Formula & Space group & Case & expt. & Functional & Remark & Result \\
\hline
RuIrNiAl3 & P3m1, no. 156 & same cell size and shape as RuCoNiAl3 & - & DFT-r2SCAN & - & ρ(300 K) 7 μΩ-cm \\
Cu2VTeS3 & Cm, no. 8 & - & - & r2SCAN+D3(BJ) & - & volume per atom 22 Å3/atom \\
rock-salt MgSe & - & - & - & HSE06+D3 & - & largest normal-mode wavenumber at the simulation cell's Brillouin-zone center 335.9 1/cm \\
ordered Sc0.5In0.5N & R-3m, no. 166 & - & - & DFT-r2SCAN & - & effective mass of electrons 0.73 m_0 \\
Ca4PCl5 & C2/m, no. 12 & +1% strain applied along the [100] axis & - & SCAN+rVV10 & - & computed minimum vertical band gap 2.263 eV \\
alpha-B & R-3m, no. 166 & P = 2.5 GPa & B (R-3m) at ambient pressure: volume 7.32 Å³/atom (diffraction) & DFT-r2SCAN & - & volume per atom 7 Å3/atom \\
ScTiPd4Al2 & P4/mmm, no. 123 & - & - & DFT-r2SCAN & - & lowest zone-center optical phonon frequency (negative if imaginary) 81.27 1/cm \\
Li2CdSiSeSTe2 & Cm, no. 8 & - & - & DFT-r2SCAN & doubtful & εs 9 \\
alpha-CaF2 & - & - & band gap 12.1 eV & DFT (LDA) & - & computed E_gap 7.0 eV \\
Mg3ZnSi2O8 & Cm, no. 8 & - & - & DFT-PBEsol & - & largest normal-mode wavenumber at the simulation cell's Brillouin-zone center 855.2 1/cm \\
B2 RhGa & - & - & - & PBEsol+DMFT & - & largest lasting magnetic moment of any d shell in the paramagnetic regime 0.059 μB; largest instantaneous d-shell moment m_inst 1.171 μB; quasi-particle mass in units of the bare band mass 1.085 \\
GaAlBAs3 & P3m1, no. 156 & P = 5 GPa & - & TM & doubtful: the cell isn't fully relaxed & volume per atom 19 Å3/atom \\
Hf2N2O & I4/mmm, no. 139 & - & - & DFT-PBEsol & - & E_f -2.3 eV/atom \\
TaCo2Cu & Immm, no. 71 & - & - & DFT-PBEsol & - & computed E_gap 0.0 eV \\
rock-salt ZnO & Fm-3m, no. 225 & -0.75% strain applied along the [001] axis & unstrained ZnO (P63mc): band gap 3.2 eV (bulk) & GW (G₀W₀@HSE06) & - & computed minimum vertical band gap 4.377 eV \\
LaAuZnP2 & P3m1 & - & - & PET-OMat-S (machine-learned potential) & - & lowest zone-center optical phonon frequency (negative if imaginary) 57.85 1/cm \\
In6AsP2Sb3 & C2/m & - & - & DFT-r2SCAN & - & density of states within about 0.4 eV of the Fermi energy 0.437 states/eV per atom; GH 24.71 GPa; polycrystalline Young's modulus (Hill) 65.74 GPa; largest normal-mode wavenumber at the simulation cell's Brillouin-zone center 225.6 1/cm; ΔE_mix vs. R-3m In2AsSb and R-3m In2PSb 0.927 meV per atom; ν (Hill average) 0.330 \\
Ca2InCuP2 & P-6m2, no. 187 & - & - & PET-MAD-S 1.6 (machine-learned potential) & - & lowest zone-center optical phonon frequency (negative if imaginary) -129.1 1/cm \\
ordered TiGa0.2Al0.8 & P4/mmm, no. 123 & - & - & DFT (LDA) & - & E_f -0.5 eV/atom \\
YBr3 & C2/m, no. 12 & - & - & rVV10 & - & computed E_gap 3.4 eV \\
Cd3Ga2 & P-3m1 & - & - & PET-OMat-S (machine-learned potential) & - & E_f 0.1 eV/atom \\
MgZn5O6 & P-3m1 & - & - & mBEEF & doubtful: the cell isn't fully relaxed & volume per atom 10 Å3/atom \\
HfNbCGa & P63mc & - & - & DFT-PBEsol & - & density of states within about 0.2 eV of the Fermi energy 0.268 states/eV per atom; GH 111.8 GPa; polycrystalline Young's modulus (Hill) 275.9 GPa; C11 320.1 GPa; C12 99.07 GPa; C13 111.6 GPa \\
Ca2CdO3 & Immm, no. 71 & - & - & GW (G₀W₀@r2SCAN) & - & computed E_gap 3.6 eV \\